Simulation summary

Q: What does PET-OMat-S (machine-learned potential) give for ZrO2 [P42/nmc] (+1.5% uniaxial strain along [001])?
A: The lowest ω_opt(Γ) (< 0 if imaginary) is 85.37 cm⁻¹.

Task: estimate the PET-OMAD-S (machine-learned potential) result for ordered InP0.5As0.5 [P-4m2] (uniaxial strain ε = +3% along [001]).
Answer: strain energy per atom 3.731 meV per atom and σ (uniaxial, tension positive) 1.548 GPa

Q: What does rev-vdW-DF2 give for ScB2N3 [Amm2] (at the lattice parameters of AlB2N3)?
A: The conduction-band effective mass is 0.57 m_0.

Task: estimate the PBE result for WVS4 [P-3m1].
Answer: magnetic moment per atom 0.14 Bohr magnetons per atom

Task: estimate the PBEsol result for V6PbGe [P-6m2].
Answer: mean atomic volume 14.4 Å^3/atom

Q: What does r²SCAN give for Ga6PAs5 [P3m1]?
A: The directional harmonic mean hole mass ⟨1/m_h*⟩⁻¹ is 0.164 m_0.

Task: estimate the PBEsol result for ordered WTiSi1.5Ge0.5 [Pm].
Answer: mean atomic volume 14.8 Å^3/atom

Task: estimate the PBEsol result for AuBi2Sb2 [Aea2].
Answer: density of states within about 0.2 eV of the Fermi energy 0.430 states/eV per atom

Task: estimate the LAK result for zinc silicon nitride [P-6m2] (at the lattice parameters of ZnGeN2).
Answer: density of states within about 0.2 eV of the Fermi energy 0.320 states/eV per atom and average Fermi velocity 4.071 10⁵ m/s

Task: estimate the PBE+D3(BJ) result for indium antimonide.
Answer: mean atomic volume 35.5 Å^3/atom
When it is measured, the volume is 33.98 Å³/atom (diffraction).

Task: estimate the PBE result for PtFeCo [I4mm].
Answer: mean atomic volume 13.0 Å^3/atom

Task: estimate the r²SCAN result for beta-Ti3Au (-2% biaxial strain parallel to (001)).
Answer: density of states within about 0.2 eV of the Fermi energy 0.874 states/eV per atom, strain energy per atom 14.28 meV per atom and half-trace of the in-plane stress tensor (compression negative) -6.689 GPa

Q: What does PBE give for a two-dimensional structure of Sn3SSe5 (remark: doubtful)?
A: The E_vac − E_VBM is 6.18 eV.

Q: What does SevenNet-0 (machine-learned potential) give for a two-dimensional structure of TaMoS2Se2?
A: The heat of formation is -0.88 eV per atom.

Q: What does GFN1-xTB (tight binding) give for Ru3IrO8 [Cmmm]?
A: The mean atomic volume is 10.8 Å^3/atom.

Task: estimate the HSE06@PBE result for a two-dimensional structure of Ga6Te3Se2S (+2% equibiaxial in-plane strain).
Answer: theoretical bandgap 1.97 eV

Q: What does PBEsol+SOC give for NbTa2 [P-3m1]?
A: The density of states within about 0.2 eV of the Fermi energy is 1.326 states/eV per atom and the average Fermi velocity is 4.408 10⁵ m/s.

Task: estimate the HSE06@PBE result for GaS [R-3m].
Answer: theoretical smallest valence-to-conduction band gap at the same k-point 2.350 eV
In the lab, GaS (3-layer polytype, R-3m) shows a band gap of 2.55 eV (film, room-temperature photoluminescence).

Task: estimate the SevenNet-0 (machine-learned potential) result for ZrTiGeSi3 [C2] (+1% biaxial strain in the (001) plane).
Answer: mean atomic volume 16.1 Å^3/atom

Task: estimate the PBE+D3(BJ) result for ZrSSe [P3m1].
Answer: c44 13.50 GPa

Task: estimate the PBEsol result for a two-dimensional structure of tungsten ditelluride (+0.8% equibiaxial in-plane strain).
Answer: density of states within about 0.2 eV of the Fermi energy 0.159 states/eV per atom, strain energy per atom 1.905 meV per atom and average in-plane stress (tensile positive) 1.080 N/m

Task: estimate the PBEsol result for Ba2InVO6 [P4/mmm].
Answer: density of states within about 0.2 eV of the Fermi energy 0.084 states/eV per atom

Q: What does optB88-vdW give for SnBiSbS4 [I-4m2] (at a pressure of 1 GPa)?
A: The mean atomic volume is 26.2 Å^3/atom.

Q: What does MS2 give for IrAl2 [Fm-3m]?
A: The heat of formation is -0.64 eV per atom.

Q: What does r²SCAN give for SrBaTi2O6 [Amm2]?
A: The heat of formation is -3.43 eV per atom.

Q: What does MACE-MPA-0 (machine-learned potential) give for SnHfO3 [Pm-3m]?
A: The lowest ω_opt(Γ) (< 0 if imaginary) is -159.4 cm⁻¹.

Q: What does PET-OMat-S (machine-learned potential) give for MgBiVO5 [P21/c] ((001) in-plane biaxial strain of +2.4%, no out-of-plane cell relaxation)?
A: The strain energy per atom is 8.148 meV per atom and the half-trace of the in-plane stress tensor (compression negative) is 3.433 GPa.

Task: estimate the PET-OMat-S+D3(BJ) (machine-learned potential) result for B2AsSb [P3m1].
Answer: bulk modulus B_0 116 GPa

Task: estimate the PBE result for ordered Sc0.5In0.5N [R-3m] (-1.6% biaxial strain parallel to (0001)).
Answer: strain energy per atom 8.307 meV per atom and half-trace of the in-plane stress tensor (compression negative) -6.963 GPa

Q: What does LAK give for KPbCl3 [Pm-3m]?
A: The bulk modulus B_0 is 24 GPa.

Task: estimate the r²SCAN result for ScInO3 [R32].
Answer: conduction-band effective mass 0.37 m_0

Q: What does PBE give for CaMgH4 [P21/m] (-1.5% biaxial strain parallel to (010)) (remark: without LO-TO splitting)?
A: The highest phonon wavenumber at q = 0 (without LO–TO splitting) is 1388 cm⁻¹.